First-principles data

Q: What does DFT (PBE) give for Cs₂AgBiBr₆ [P4/mmm] (uniaxial strain ε = +3% along [100])?
A: The calculated band gap is 0.00 eV.
In the lab, unstrained Cs2AgBiBr6 (double perovskite, Fm-3m) shows a band gap of 2.19 eV.

Task: estimate the DFT (PBE) result for Cd3Be2S5 [R3m].
Answer: calculated band gap 1.58 eV

Q: What does PBE+D3(BJ) give for brownmillerite Ba₂In₂O₅ (uniaxial strain ε = +1% along [001])?
A: The calculated band gap is 1.00 eV.
In the lab, Ba2In2O5 (Ima2) shows an optical gap of 2.94 eV (at an unstated temperature, by diffuse reflectance spectroscopy, on a polycrystal).

Task: estimate the WC result for Li2CuSb [F-43m] (-1% biaxial strain in the (001) plane).
Answer: calculated band gap 0.43 eV

Q: What does HSE06 hybrid DFT give for Sc2Ge2Se5 [P-3m1]?
A: The calculated band gap is 1.18 eV.

Q: What does MS2 give for GaAlS₃ [Cm]?
A: The calculated band gap is 1.78 eV.

Task: estimate the HSE06 hybrid DFT result for tetragonal CaTiO3 [I4/mcm] (-3% uniaxial strain along [110]).
Answer: calculated band gap 3.71 eV
In the lab, unstrained CaTiO3 (perovskite, Pnma) shows a band gap of 3.56 eV.

Task: estimate the PBE+D2 result for Co₂FeAl [Fm3̄m].
Answer: calculated band gap 0.00 eV

Task: estimate the HSE06@PBE result for YGe2TaO6 [P4/mmm].
Answer: calculated band gap 1.98 eV

Task: estimate the r2SCAN meta-GGA result for Ta₇NbC₂N₂ [Pm] (biaxially strained by -1.2% in the (010) plane).
Answer: calculated band gap 0.00 eV

Q: What does HSE06@PBE give for PbHgTe₂ [P3m1]?
A: The calculated band gap is 0.89 eV.

Q: What does DFT (PBEsol) give for InAlN₂ [P3m1] (keeping the GaAlN₂ lattice)?
A: The calculated band gap is 1.45 eV.
When Al0.5In0.5N (alloy, wurtzite, P63mc) is measured, the optical gap is 2.56 eV (film, sputtered on sapphire, degenerate n-type 10^20-10^21 cm-3, Burstein-Moss shifted).

Q: What does DFT (PBE) give for Ni7AuIn4 [P-6m2] (at 8 GPa)?
A: The calculated band gap is 0.00 eV.

Task: estimate the DFT (PBE) result for La3ScO6 [R3] (+0.8% biaxial strain in the (0001) plane).
Answer: calculated band gap 3.74 eV

Task: estimate the DFT (PBEsol) result for Hf₂Au [I4/mmm] (uniaxial strain ε = -0.75% along [100]).
Answer: calculated band gap 0.00 eV

Q: What does GW (G₀W₀@PBE) give for Mo2Se3Te [P3m1] (+0.5% biaxial strain in the (0001) plane)?
A: The calculated band gap is 0.96 eV.
Experiment gives Mo2Se3Te (alloy, P63/mmc) an optical gap of 1.42 eV (1 layer, photoluminescence peak).

Task: estimate the HSE06 hybrid DFT result for Ga₃PAs₂ [Imm2].
Answer: calculated band gap 1.89 eV

Q: What does DFT (PBE) give for Li2AuGe [F-43m] (at 3 GPa)?
A: The calculated band gap is 0.00 eV.

Q: What does DFT (PBEsol) give for AlN [F4̄3m]?
A: The calculated band gap is 3.18 eV.
As measured, it has a band gap of 5.4 eV (zincblende, 0 K).

Q: What does HSE06@PBE give for Na4H3F [Pm-3m] (-0.5% uniaxial strain along [110])?
A: The calculated band gap is 4.95 eV.

Q: What does HSE06@PBE give for Ga₃AlAs₃P [Amm2]?
A: The calculated band gap is 1.72 eV.

Q: What does HSE06@PBE give for beta-quartz SiO₂ (biaxially strained by +2% in the (101̄0) plane)?
A: The calculated band gap is 7.38 eV.
Measurements on unstrained SiO2 (amorphous, fused silica) find a band gap of 8.9 eV.

Task: estimate the HSE06 hybrid DFT result for Pb2SnS3 [P-3m1].
Answer: calculated band gap 0.32 eV

Task: estimate the HSE03 result for GaAlN2 [P4/mmm].
Answer: calculated band gap 2.26 eV